We ran DFT-r2SCAN on Sc₂(CN₂)₃ (#12) and found that its calculated VBM–CBM gap is 2.70 eV.

We ran DFT-HSE06 on Mg₃SiO (#221) and found that its calculated VBM–CBM gap is 0.00 eV.

When ullmannite NiSbS is calculated with DFT-r2SCAN, the calculated VBM–CBM gap is 0.00 eV. Experimentally, it has a band gap of 0 eV (metallic, no gap).

We ran GW (G₀W₀@r2SCAN) on PtGeS (#29) and found that its calculated VBM–CBM gap is 1.41 eV.